{"formula": "Bi4Se3Te3", "case": "ultrathin sheet, using the Bi4S3Te3 cell parameters", "xc": "DFT (PBE)", "lowest zone-center optical phonon frequency (negative if imaginary) [cm^-1]": 29.93}
{"formula": "CaH2O2", "case": "sheet", "xc": "DFT (PBE)", "lowest zone-center optical phonon frequency (negative if imaginary) [cm^-1]": 233.1}
{"formula": "cubic ZrSiO4", "sg": "No. 216", "xc": "DFT (PBE)", "lowest zone-center optical phonon frequency (negative if imaginary) [cm^-1]": 47.05, "mean electronic dielectric constant ε_∞": 2.312, "orientationally averaged refractive index in the long-wavelength limit": 1.520, "n_e − n_o": 0.000, "expt.": "ZrSiO4 (phase not stated): electronic permittivity 3.8 (refractive index squared); ZrSiO4 (zircon, I41/amd): refractive index 1.95 (average value), size of the birefringence 0.062 (single crystal)"}
{"formula": "rhombohedral Cd2AsCl", "sg": "No. 160", "xc": "optB88-vdW", "lowest zone-center optical phonon frequency (negative if imaginary) [cm^-1]": 20.76}
{"formula": "ZrNiSn half-Heusler", "xc": "DFT (PBEsol)", "lowest zone-center optical phonon frequency (negative if imaginary) [cm^-1]": 198.8}
{"formula": "hexagonal MoCrS4", "sg": "No. 187", "case": "(0001) biaxial strain, ε = +2.4%", "xc": "PBE+D3(BJ)", "lowest zone-center optical phonon frequency (negative if imaginary) [cm^-1]": 35.79}
{"formula": "tetragonal In4PAs3", "sg": "No. 121", "xc": "GFN1-xTB (tight binding)", "lowest zone-center optical phonon frequency (negative if imaginary) [cm^-1]": 18.85}
{"formula": "hexagonal SnSiC2", "sg": "No. 186", "xc": "PBE+D3(BJ)", "lowest zone-center optical phonon frequency (negative if imaginary) [cm^-1]": 84.84}
{"formula": "tetragonal Pb2SeTe", "sg": "No. 99", "xc": "MACE-MPA-0 (machine-learned potential)", "lowest zone-center optical phonon frequency (negative if imaginary) [cm^-1]": -40.36}
{"formula": "InN", "xc": "SevenNet-0 (machine-learned potential)", "lowest zone-center optical phonon frequency (negative if imaginary) [cm^-1]": 77.99}
{"formula": "monoclinic Ba2LaNbO6", "sg": "No. 12", "case": "(001) biaxial strain, ε = -2.4%", "xc": "DFT (PBEsol)", "lowest zone-center optical phonon frequency (negative if imaginary) [cm^-1]": 88.47}
{"formula": "tetragonal CeO2", "sg": "No. 136", "xc": "DFT-LDA", "lowest zone-center optical phonon frequency (negative if imaginary) [cm^-1]": 30.27, "mean electronic dielectric constant ε_∞": 6.376, "expt.": "CeO2 (Fm-3m): electronic permittivity 5.31 (single crystal, transmissivity and reflectivity)"}
{"formula": "tetragonal Hf2Au", "sg": "No. 139", "case": "(001) biaxial strain, ε_∥ = +1.5%, ε_⊥ = 0", "xc": "PET-MAD-S 1.6 (machine-learned potential)", "lowest zone-center optical phonon frequency (negative if imaginary) [cm^-1]": 78.10}
{"formula": "MgCu2-type CaAl2", "case": "under an applied pressure of 1 GPa", "xc": "CHGNet 0.3.0 (machine-learned potential)", "lowest zone-center optical phonon frequency (negative if imaginary) [cm^-1]": 106.1}
{"formula": "orthorhombic CoCdB2", "sg": "No. 38", "xc": "MACE-MPA-0 (machine-learned potential)", "lowest zone-center optical phonon frequency (negative if imaginary) [cm^-1]": 33.60}
{"formula": "tetragonal TlScTe2", "sg": "No. 123", "xc": "DFT (PBEsol)", "lowest zone-center optical phonon frequency (negative if imaginary) [cm^-1]": -122.8}